First-principles data

According to rev-vdW-DF2, rhombohedral MgCN2 (R-3m, No. 166) has a calculated largest spacing between adjacent energy levels near the Fermi level of 3.839 eV and a calculated ε(lowest unoccupied) − ε(highest occupied) of 3.839 eV.
According to HSE06 hybrid DFT, O-site Cl (Cl_O) (4-fold site) in hexagonal RbScSe2O6 (P63mc, No. 186) (1 out of 24) has a calculated largest spacing between adjacent energy levels near the Fermi level of 2.075 eV, a calculated ε(lowest unoccupied) − ε(highest occupied) of 1.713 eV and a total spin moment m_s of the cell of 1 μ_B. In the lab, undoped RbScSe2O6 (P63mc) shows an optical gap of 4.9 eV (298 K, UV-vis diffuse reflectance).
According to DD-r²SCANH, wurtzite CdSe (P63mc) has a calculated largest spacing between adjacent energy levels near the Fermi level of 2.012 eV and a calculated ε(lowest unoccupied) − ε(highest occupied) of 2.012 eV. Experiment gives it a band gap of 1.74 eV (α, 298 K).
At the HSE06 hybrid DFT level, a neutral Li interstitial (Li_i) in orthorhombic La2ZrO5 (Cmcm, No. 63) (calculated in a cell of 32 atoms) shows a calculated largest spacing between adjacent energy levels near the Fermi level of 4.659 eV and a calculated ε(lowest unoccupied) − ε(highest occupied) of 0.000 eV.